GGA-PBEsol gives ScAg₃As₂O₈ (space group C2/m) (under biaxial strain of +2.4% in the (100) plane) a volume of 13.5 A^3/atom.
PET-OMat-S (machine-learned potential) predicts that Mn₅Ga₂Pb (space group I-4m2) (remark: not the ground state) has a volume of 14.5 A^3/atom.
r²SCAN gives Nb₃Si₅C₈ (space group P3m1) (+2.4% [1-100] uniaxial strain) a volume of 12.0 A^3/atom.
rigid-ion Morse (force field) gives Ba₃Ni₂O₅ (space group Cmmm) (remark: doubtful: it relaxed to a cell whose proportions differ from the given one's by over 8%) a volume of 16.2 A^3/atom.
PBEsol+D3(BJ) gives C₈H₁₂S₄ (space group P-1) a volume of 9.9 A^3/atom.
PET-OMat-S (machine-learned potential) gives trüstedtite (trinickel tetraselenide) (under biaxial strain of +1.5% in the (001) plane) a volume of 18.0 A^3/atom. In the lab, unstrained Ni3Se4 (C2/m) shows a volume of 16.79 Å³/atom (diffraction).
GGA-PBEsol gives In₃BN₄ (space group Imm2) a volume of 13.3 A^3/atom.
r²SCAN gives Ba₂AuN (space group R3m) a volume of 28.1 A^3/atom.
EAM (force field) predicts that FePt₂Ni (space group Pmmm) has a volume of 12.7 A^3/atom.
r²SCAN predicts that NaPdAu₃C₆N₆ (space group P312) (at a pressure of 4 GPa) has a volume of 14.9 A^3/atom.
LAK gives BaRhO₆Cl (space group P312) a volume of 13.9 A^3/atom.
r²SCAN+SOC gives PdRu (space group P-3m1) a volume of 14.2 A^3/atom.
N12 predicts that Au₂CuAgIn₄Te₈ (space group Amm2) (under biaxial strain of +2% in the (001) plane) has a volume of 32.7 A^3/atom.
DFT-LDA gives Ag₂ZnSnSe₃Te (space group Cm) a volume of 26.7 A^3/atom.
r²SCAN predicts that ZrTi₂MoN₄ (space group R3m) (under biaxial strain of -1% in the (0001) plane) has a volume of 10.2 A^3/atom.
r²SCAN gives FeIrNiGa (space group F-43m) a volume of 12.8 A^3/atom.
r²SCAN predicts that HfTiSiGe (space group P2₁/m) has a volume of 16.4 A^3/atom.
r²SCAN gives ordered Sn₀.₅Ge₀.₅O₂ (space group I-4m2) a volume of 12.0 A^3/atom.
r²SCAN predicts that proustite silver thioarsenite has a volume of 21.7 A^3/atom. Experiment gives it a volume of 20.85 Å³/atom (63 K, diffraction).
r²SCAN gives Nb₄AlN₃ (space group P6₃/mmc) a volume of 12.5 A^3/atom.
PET-OMAD-S (machine-learned potential) gives MgYAu2 (space group Amm2) a volume of 21.1 A^3/atom.
r²SCAN gives LiCoC₄O₄ (space group P-43m) (at a pressure of 2 GPa) a volume of 16.3 A^3/atom.
PET-OMat-S (machine-learned potential) predicts that CeCo₃B₂ (space group P6/mmm) (under biaxial strain of +2% in the (0001) plane) has a volume of 11.2 A^3/atom. Experimentally, unstrained CeCo3B2 (P6/mmm) has a volume of 11.23 Å³/atom (diffraction).
PET-MAD-S 1.6 (machine-learned potential) predicts that Y2Ga2Se (space group R-3m) (-3% biaxial strain in the (0001) plane) has a volume of 21.5 A^3/atom.